How well do first-principles methods describe SmPtSn (P-62m)?

Lattice constant c. Calculations give 4.13 Å with PBEsol. In the lab it is 4.076 Å (Guinier X-ray powder diffraction).

Lattice constant a. Calculations give 7.455 Å with PBEsol. Measurements give 7.501 Å (Guinier X-ray powder diffraction).